DFT results

Calculations on BaPtGaSnGe in Aem2 (1 + 1 superlattice) with MACE-MPA-0 (machine-learned potential) yield an atomic volume of 24.1 Å3/atom.
Calculations on Nb$_2$Mo$_4$Co$_3$Ru$_3$ in Pmm2 (SL with (m, n) = (2, 2)) with MACE-MPA-0 (machine-learned potential) yield an atomic volume of 14.4 Å3/atom.
Calculations on VCrPt2 in P4/mmm (1 + 1 superlattice) with GGA-PBEsol yield an atomic volume of 13.5 Å3/atom.
Calculations on rock-salt ScN with r²SCAN yield an atomic volume of 11.5 Å3/atom. Measurements on ScN (Fm-3m) find a volume of 11.39 Å³/atom (diffraction).
With PET-OMat-S (machine-learned potential), we obtain for TiAu$_5$ in Cmmm an atomic volume of 17.7 Å3/atom.
Calculations on Zr4Ag in I4/mmm with MACE-MPA-0 (machine-learned potential) yield an atomic volume of 22.1 Å3/atom.
Calculations on WPt2 in Immm with r²SCAN yield an atomic volume of 15.2 Å3/atom.
With GGA-PBEsol, we obtain for MgAlGaSe$_4$ in P222 (SL with (m, n) = (3, 3)) an atomic volume of 24.9 Å3/atom.
With LDA, we obtain for Nb$_2$CoIrSi$_2$ in P$\bar{4}$m2 (SL with (m, n) = (1, 1)) an atomic volume of 15.4 Å3/atom.
Calculations on Ni$_3$HgGa$_2$ in P4/mmm with SevenNet-0 (machine-learned potential) yield an atomic volume of 13.4 Å3/atom.
Calculations on Co$_2$FeGa in Fm$\bar{3}$m with GGA-PBEsol yield an atomic volume of 11.2 Å3/atom. Experimentally, it has a volume of 11.80 Å³/atom (diffraction).
Calculations on VPd$_2$Pt$_2$ in P4/m (SL with (m, n) = (1, 1)) with PET-OMat-S (machine-learned potential) yield an atomic volume of 14.9 Å3/atom.
With PET-OMat-S+D3(BJ) (machine-learned potential), we obtain for Cs3Rb3TeSe5 in P31m (1 + 1 superlattice) an atomic volume of 42.5 Å3/atom.
With r²SCAN, we obtain for VMoGe$_4$ in Cmme (SL with (m, n) = (2, 2)) an atomic volume of 14.8 Å3/atom.
With GGA-PBEsol, we obtain for Ca$_2$MoSeO$_8$ in P2/c (SL with (m, n) = (2, 2)) an atomic volume of 12.6 Å3/atom.
With r²SCAN, we obtain for SnSe2 in I-42d an atomic volume of 32.4 Å3/atom. In experiments on SnSe2 (P-3m1), the volume is 25.64 Å³/atom (diffraction).
With HSE, we obtain for TaMoCoRh in Pmmm an atomic volume of 14.0 Å3/atom.
With EAM (force field), we obtain for MoPt$_3$ in Pm$\bar{3}$m an atomic volume of 15.3 Å3/atom.
Calculations on Mg$_4$ZnSiAl$_4$ in Pmma (SL with (m, n) = (2, 2)) with r²SCAN yield an atomic volume of 18.0 Å3/atom.
Calculations on Mo3WS4Se4 in Pm with rev-vdW-DF2 yield an atomic volume of 19.3 Å3/atom.
With r²SCAN, we obtain for Co$_4$Fe in R$\bar{3}$m an atomic volume of 11.0 Å3/atom.
With GGA-PBEsol, we obtain for Ba2CrWNi2As4 in C222 (1 + 1 superlattice) an atomic volume of 20.5 Å3/atom.
Calculations on MgNb$_2$C in R$\bar{3}$m with PET-MAD-S 1.6 (machine-learned potential) yield an atomic volume of 15.4 Å3/atom.
With SevenNet-l3i5 (machine-learned potential), we obtain for MoPd2 in I4/mmm an atomic volume of 15.4 Å3/atom.